First-principles data

- Br₃ClGeRb₂ in Immm, on the lattice of Cs2GeClBr3: DFT-PBEsol 589 nm refractive index 2.281, 193 nm refractive index 1.705, extinction coefficient at 193 nm 0.570
- NbSi₂TaY₂ in P4̄m2: rev-vdW-DF2 mean atomic volume 20.4 Å³/atom
- Ta8In in I4/mmm: DFT-PBEsol (remark: without LO-TO splitting) highest-frequency Γ mode without LO–TO splitting 186 cm⁻¹
- B-tantalum pentoxide, +1% biaxial strain in the (100) plane: DFT-PBEsol mean atomic volume 12.2 Å³/atom; vs experiment: unstrained Ta2O5 (Pmmm): volume 12.73 Å³/atom (diffraction)
- C8Br8O2Te2 in P-1: r2SCAN+D3(BJ) (remark: doubtful) directionally averaged hole effective mass (harmonic mean) 2.206 m_e
- Pb2Cd2BeSe5 in Cm: hybrid DFT (HSE06) calculated E_g 1.74 eV
- Mn₂O₈Sr in P3̄m1: PET-OMat-S+D3(BJ) (machine-learned potential) (remark: without LO-TO splitting) highest-frequency Γ mode without LO–TO splitting 989 cm⁻¹
- MgO₆Si₂Sn in R3̄, R3 order with 25% unlike pairs: r2SCAN+rVV10 relative energy vs. the R3 ordering with 100% heteroatomic pairs -140.1 meV per atom
- nitrosyl bromide (NOBr) in Pnma: PBEsol+D3(BJ) calculated E_g 1.20 eV
- C₁₄H₁₂O₈S₄ in P1̄, +1% uniaxial strain along [001]: r2SCAN+D4 directionally averaged hole effective mass (harmonic mean) 2.243 m_e
- Se₄Ti₅ in I4/m, at 2.5 GPa: DFT-PBEsol calculated E_g 0.00 eV
- scandium(III) selenide (Sc₂Se₃) in Pnma: vdW-DF3-opt2 mean atomic volume 20.8 Å³/atom
- Hf2Zr2Se7Te in Pm: HSE06+D3 unit-cell parameter a 6.540 angstrom, lattice parameter b 3.790 angstrom, cell parameter along the c axis 12.82 angstrom, crystal density 6.373 g/cc, ⟨d_NN⟩ 2.680 angstrom, lattice parameter β (conventional cell) 90.19 °
- Co₄GeMn₃ in Cmcm: PET-OMat-S (machine-learned potential) formation energy -0.16 eV atom⁻¹
- CTe2 in Cmce: vdW-DF-C09 lowest zone-centre optic mode frequency (negative when imaginary) 45.19 cm⁻¹
- AgCoRu in Pmm2: r2SCAN-L net magnetization 0.69 μB/atom
- BiLaSbY in R3m: optB88-vdW formation energy -1.14 eV atom⁻¹
- Cl₄Sb₄Se₃Te in P3m1, -1.6% biaxial strain in the (0001) plane: rVV10 electron band mass 0.21 m_e
- InNaSe₂ in R3̄m, on the lattice of NaInS2: DFT-PBEsol lowest zone-centre optic mode frequency (negative when imaginary) 119.0 cm⁻¹, relative permittivity ε_r (electronic contribution, averaged over directions) 7.535, isotropically averaged refractive index n(λ → ∞) 2.745
- SrI2 in P63/mmc: SevenNet-l3i5 (machine-learned potential) formation energy -1.62 eV atom⁻¹; vs experiment: SrI2 (Pbca): formation enthalpy -567 kJ/mol (298 K)
- Co₄MoNi₂W in Cmmm, -1.2% biaxial strain in the (010) plane: MACE-MPA-0 (machine-learned potential) elastic strain energy 5.228 meV per atom, mean in-plane stress σ_∥ (positive = tensile) -6.198 GPa
- In₂MgSe₂Te₂ in C2: rSCAN (remark: doubtful) directionally averaged hole effective mass (harmonic mean) 0.327 m_e
- Hf5Ti3Mo6 in Pm: hybrid DFT (HSE06) calculated E_g 0.00 eV
- AlGaRe₂Si₂ in P2₁/m: DFT (r2SCAN) energy difference ΔE with respect to the P4mm ordered configuration 4.368 meV per atom